DFT results

| Compound | Symmetry | Case | Method | Remark | Result | measured |
|---|---|---|---|---|---|---|
| Ge$_3$C | P3m1, no. 156 | - | GFN1-xTB (tight binding) | - | lowest ω$_{opt}$(Γ) (< 0 if imaginary) 42.76 cm⁻¹ | - |
| Sn$_3$SSe$_2$ | P$\bar{3}$m1, no. 164 | under 1.5 GPa | HSE06 hybrid DFT | - | calculated minimum direct energy gap 0.345 eV | - |
| silver bismuth sulfide (AgBiS$_2$) | R$\bar{3}$m, no. 166 | initial space group R$\bar{3}$m | RPBE | - | calculated bandgap energy 0.52 eV | AgBiS2 (phase not stated): band gap = 0.9 eV (reflectivity) |
| KAl$_4$O$_6$I | P6/mmm, no. 191 | - | r2SCAN meta-GGA | - | average volume per atom 20.5 Å³/atom | - |
| CuInCl4 | P2/m | - | PBE+D3(BJ) | - | mass density 3.860 g/cm^3; mean nearest-neighbor separation 2.530 angstrom; a 5.791 angstrom; unit-cell parameter b 3.719 angstrom; c 6.399 angstrom; interaxial angle β in the conventional cell 91.66 ° | - |
| C54-titanium disilicide | - | +3% (010) biaxial strain, out-of-plane dimension fixed | DFT (PBE) | - | calculated bandgap energy 0.00 eV | unstrained TiSi2 (Fddd): band gap = 0 eV (a metal, no gap) |
| SrRuO3 | I4/mcm | +2.4% uniaxial strain along [100] | r2SCAN meta-GGA | - | calculated bandgap energy 0.00 eV | unstrained SrRuO3 (Pnma): band gap = 0 eV (a metal, no gap) |
| ZnSc$_2$GeO$_6$ | P$\bar{6}$m2, no. 187 | - | r2SCAN meta-GGA | - | average volume per atom 11.4 Å³/atom | - |
| Ge$_2$OF$_2$ | C2/m, no. 12 | -0.5% biaxial strain parallel to (001) | HSE06@PBE | - | calculated minimum direct energy gap 4.292 eV | - |
| ZrPtS$_4$ | P2/m, no. 10 | +1.5% biaxial strain parallel to (100) | rev-vdW-DF2 | - | average volume per atom 20.7 Å³/atom | - |
| In$_2$GaAlO$_6$ | R3, no. 146 | +1% biaxial strain parallel to (11$\bar{2}$0) | DFT (PBEsol) | - | average volume per atom 11.0 Å³/atom | - |
| RbAgS | P4/nmm, no. 129 | - | PET-MAD-S 1.6 (machine-learned potential) | - | lowest ω$_{opt}$(Γ) (< 0 if imaginary) 57.40 cm⁻¹ | - |
| AlMoN$_2$ | P$\bar{3}$m1, no. 164 | under 6 GPa | DFT (PBE) | - | average volume per atom 9.1 Å³/atom | - |
| lithium tantalate (LiTaO$_3$) | P4/mbm, no. 127 | - | r2SCAN meta-GGA | - | total-energy difference E − E_R3c 103.2 meV atom⁻¹ | - |
| NbTiS$_4$ | - | two-dimensional structure | DFT (PBE) | - | DOS near E$_F$ (about ±0.2 eV) 0.466 states/eV per atom; near-E$_F$ spin polarization 57.10 %; max. atomic spin moment m$_s$ 0.320 μB | - |
| NiY$_2$O$_4$ | I4/mmm, no. 139 | - | r2SCAN meta-GGA | - | DOS near E$_F$ (about ±0.2 eV) 0.056 states/eV per atom; near-E$_F$ spin polarization -4.34 %; max. atomic spin moment m$_s$ 1.644 μB | - |
| Na2SrSnO4 | P-6m2 | - | PBE+D3(BJ) | - | calculated bandgap energy 0.39 eV | - |
| GaB$_2$As$_2$Sb | P3m1, no. 156 | - | DFT (PBE) | - | enthalpy of formation 0.16 eV per atom | - |
| NaSr3BiO6 | R-3c | +2.4% uniaxial strain along [1-100], other dimensions held | DFT (PBEsol) | - | calculated bandgap energy 1.61 eV | - |
| LaYAl$_2$O$_6$ | R32, no. 155 | - | MACE-MPA-0 (machine-learned potential) | - | lowest ω$_{opt}$(Γ) (< 0 if imaginary) -76.42 cm⁻¹ | - |
| nickel trialuminide (NiAl$_3$) | R$\bar{3}$m, no. 166 | +1.5% uniaxial strain parallel to [0001] | r2SCAN meta-GGA | - | calculated bandgap energy 0.00 eV | unstrained NiAl3 (Pnma): band gap = 0 eV (metallic, no gap) |
| Hf$_2$Ag | I4/mmm, no. 139 | - | DFT (PBEsol) | - | DOS near E$_F$ (about ±0.2 eV) 0.418 states/eV per atom; mean Fermi velocity ⟨v$_F$⟩ 4.717 10⁵ m/s | - |
| ordered Sc$_{0.5}$Ga$_{0.5}$N | P4/mmm, no. 123 | lattice fixed to that of ScInN$_2$ | DFT (PBEsol) | without LO-TO splitting | highest optical phonon frequency at Γ 440 cm⁻¹ | - |
| SnTiN$_2$ | R$\bar{3}$m, no. 166 | - | DFT-LDA | - | enthalpy of formation -0.77 eV per atom | - |
| defect chalcopyrite mercury gallium selenide | I$\bar{4}$, no. 82 | - | HSE06@PBE | - | calculated minimum direct energy gap 1.649 eV | smallest direct gap = 1.95 eV (thiogallate, 300 K, optical) |
| ordered Sb$_2$Te$_{0.5}$Se$_{0.5}$ | P$\bar{3}$m1, no. 164 | - | r²SCAN+D3(BJ) | - | average volume per atom 29.4 Å³/atom | - |
| tetragonal ordered In₀.₂₅Ga₀.₂₅Al₀.₅P | P4̄m2 | - | MACE-MPA-0+D3(BJ) (machine-learned potential) | - | bulk modulus K 90 GPa | - |
| Al2Se2Te | R3m | - | DFT-LDA | - | enthalpy of formation -0.69 eV per atom | - |
| CdMnO2 | C2/m | - | PBE+U | - | max. atomic spin moment m$_s$ 4.519 μB | - |
| HfZrSnS$_6$ | P3m1, no. 156 | under 6 GPa | r2SCAN meta-GGA | - | DOS near E$_F$ (about ±0.2 eV) 0.412 states/eV per atom | - |
| tetragonal PTO | - | - | rev-vdW-DF2 | - | enthalpy of formation -2.55 eV per atom | formation enthalpy = -1198.7 kJ/mol (macedonite, 298.15 K) |
| SnWO$_5$ | Pm, no. 6 | +2.4% uniaxial strain parallel to [100] | SevenNet-0 (machine-learned potential) | - | average volume per atom 14.6 Å³/atom | - |